Task: estimate the HSEsol result for HfSSe in P3m1 (P3m1 order with 50% unlike pairs) (remark: doubtful: it includes the strain energy of another functional's geometry).
Answer: total energy minus that of the P3m1 configuration in which 38% of pairs are unlike -2.143 meV/atom

Q: What does PBE give for SnCd₂S₂Se in No. 156?
A: The formation energy from the elements is -0.43 eV atom⁻¹.

Task: estimate the PET-OMAD-S (machine-learned potential) result for CuLaOSe in No. 129 (-2% isotropic strain within the (001) plane).
Answer: energy difference ΔE with respect to the unstrained lattice 5.824 meV/atom and mean in-plane stress σ_∥ (positive = tensile) -2.648 GPa

Task: estimate the LDA result for HfSi₇C₈ in No. 156.
Answer: mass per unit volume 4.527 g/cm3, average nearest-neighbor distance ⟨d_NN⟩ 1.898 Å, a 3.108 Å, c 20.66 Å and average distance from the Hf site to its 4 nearest neighbors 2.086 Å

Task: estimate the GFN1-xTB (tight binding) result for GaInN₂ in No. 8.
Answer: mean atomic volume 14.9 A^3/atom

Q: What does GFN1-xTB (tight binding) give for ω-Nb in P6/mmm?
A: The mean atomic volume is 19.8 A^3/atom.
Measurements on Nb (Im-3m) find a volume of 17.98 Å³/atom (diffraction).

Task: estimate the PET-MAD-S 1.6 (machine-learned potential) result for Al5GaP6 in P31m.
Answer: polycrystalline shear modulus in the Voigt-Reuss-Hill approximation 48.34 GPa, Young's modulus (Voigt–Reuss–Hill average) 121.1 GPa, C11 151.8 GPa, C12 54.08 GPa, C13 36.23 GPa and C33 176.4 GPa

Q: What does HSE06 give for SnZrBa₂O₆ in No. 123?
A: The calculated E_g is 3.43 eV.
Experimentally, BaZr0.5Sn0.5O3 (alloy, Pm-3m) has a band gap of 4.2 eV (UV-vis diffuse reflectance at room temperature).

Q: What does PBEsol give for a 2D slab of SnS₂ (+4.5% in-plane biaxial strain)?
A: The CBM depth below vacuum is 5.44 eV.

Q: What does PBE give for Cd4Zn2S3Se3 in P3m1?
A: The a is 4.168 Å, the c is 20.63 Å, the mass per unit volume is 4.888 g/cm3, the average nearest-neighbor distance ⟨d_NN⟩ is 2.524 Å, the shortest S–X distance (X in the first shell) is 2.356 Å and the distance from S to its farthest first-shell neighbor is 2.571 Å.

Q: What does PBE give for Hg₂SSe in No. 156 (-1.5% isotropic strain within the (0001) plane)?
A: The energy difference ΔE with respect to the unstrained lattice is 3.594 meV/atom and the mean in-plane stress σ_∥ (positive = tensile) is -1.205 GPa.

Q: What does PBE give for Si₃P₄ in No. 176 (pressurized to 0.5 GPa)?
A: The (V − V_0)/V_0 is -0.648 %.

Q: What does r2SCAN give for In5GaAs6 in P31m?
A: The mean atomic volume is 27.4 A^3/atom.

Task: estimate the r2SCAN result for antifluorite Li₂Se.
Answer: mean atomic volume 17.8 A^3/atom
In experiments on Li2Se (Fm-3m), the volume is 18.05 Å³/atom (diffraction).

Q: What does PBE give for NiCo₂Fe₃ in No. 65?
A: The electronic density of states near the Fermi level (within about 0.2 eV) is 0.990 states/eV per atom, the degree of spin polarisation around E_F is -72.40 % and the largest local magnetic moment (spin contribution) is 2.738 μ_B.

Q: What does PBE give for Ir₆LaLuB₄ in No. 191?
A: The mean atomic volume is 13.8 A^3/atom.

Task: estimate the PBE result for MoWO₆ in No. 35 (remark: doubtful).
Answer: electron band mass 0.43 m₀

Q: What does MACE-MPA-0 (machine-learned potential) give for ZrMg₂GeO₆ in No. 146?
A: The minimum optical phonon frequency ω_min at the Γ point (imaginary modes negative) is 200.4 cm-1.

Task: estimate the PBE result for SnCoTb in No. 62.
Answer: formation energy from the elements -0.48 eV atom⁻¹

Task: estimate the r2SCAN result for HgMgS₂ in No. 160.
Answer: mean atomic volume 24.3 A^3/atom

Q: What does r2SCAN give for a sheet of Ga2TeSe (+2% uniaxial strain in its plane, at right angles to a shortest lattice vector)?
A: The calculated direct band gap is 1.599 eV.

Task: estimate the PBE result for orthorhombic tridymite (SiO₂) in No. 20 (+2% isotropic strain within the (001) plane).
Answer: distance from O to its farthest first-shell neighbor 1.637 Å and relative change in the (001) interplanar spacing -0.026 %

Q: What does PBE give for CdZn3S3Se in R3m (+3% biaxial strain in the (0001) plane)?
A: The calculated E_g is 1.25 eV.

Q: What does PBEsol give for Sr₂BN₂I in No. 166?
A: The mass per unit volume is 4.144 g/cm3, the average nearest-neighbor distance ⟨d_NN⟩ is 2.086 Å, the a is 4.136 Å, the c is 27.67 Å and the average distance from the I site to its 6 nearest neighbors is 3.441 Å.
Experimentally, Sr2BN2I (monoclinic) has a density of 3.936 g/cm³ (calculated from X-ray cell).